Calculated properties

## Rh2Co3Ni (C2/m), +1% [001] uniaxial strain
SevenNet-l3i5 (machine-learned potential) results
atomic volume: 12 Å³/atom

## NbPt3 (P6_3/mmc)
GGA-PBEsol results
atomic volume: 15 Å³/atom
experimental value: NbPt3 (P21/m): volume = 15.35 Å³/atom (diffraction)

## C2Cl4S2 (P2_1/c)
r2SCAN+D3(BJ) results
atomic volume: 22 Å³/atom

## IrIn2 (Fm-3m)
optB88-vdW results
atomic volume: 22 Å³/atom

## AgRhS2 (R-3m)
r²SCAN results
atomic volume: 19 Å³/atom

## Cs2PtF4Cl2 (I4/mmm), -1% [001] uniaxial strain
PET-MAD-S 1.6+D3(BJ) (machine-learned potential) results
atomic volume: 22 Å³/atom

## KHCl2 (I4/mcm)
PET-MAD-S 1.6 (machine-learned potential) results
atomic volume: 23 Å³/atom

## Ga2Al3P3As2 (R3m)
GGA-PBEsol results
atomic volume: 21 Å³/atom